double perovskite Ba2EuSbO6: calculated and measured properties

Static dielectric constant
- measured: 16.3 (at 1 MHz)
- calculated, PBE0: 22.9
- calculated, B3LYP: 24.1
- calculated, HSE06: 23.2

Lattice constant a
- measured: 8.489 Å
- calculated, GGA-PBE: 8.591 Å
- calculated, LDA: 8.396 Å
- calculated, HSEsol: 8.423 Å
- calculated, revPBE: 8.653 Å
- calculated, r²SCAN+D4: 8.496 Å
- calculated, r²SCAN: 8.514 Å
- calculated, RPBE: 8.677 Å
- calculated, r²SCAN+D3: 8.489 Å
- calculated, GGA-PBEsol: 8.477 Å
- calculated, r²SCAN+rVV10: 8.485 Å
- calculated, r²SCAN0: 8.463 Å
- calculated, PBE+D3: 8.534 Å

Density
- measured: 6.996 g/cm³
- calculated, r²SCAN: 6.93 g/cm³

Volume
- measured: 15.29 Å³/atom (diffraction)
- calculated, LDA: 14.8 Å³/atom
- calculated, RPBE: 16.33 Å³/atom
- calculated, HSE06+D3: 14.89 Å³/atom
- calculated, r²SCAN: 15.43 Å³/atom
- calculated, PBE0: 15.29 Å³/atom
- calculated, r²SCAN+rVV10: 15.27 Å³/atom
- calculated, revPBE+D3: 15.55 Å³/atom
- calculated, r²SCAN0: 15.15 Å³/atom
- calculated, GGA-PBE: 15.85 Å³/atom
- calculated, r²SCAN+D3: 15.29 Å³/atom
- calculated, PBE+D3: 15.54 Å³/atom
- calculated, GGA-PBEsol: 15.23 Å³/atom
- calculated, B3LYP: 15.78 Å³/atom
- calculated, HSE06: 15.29 Å³/atom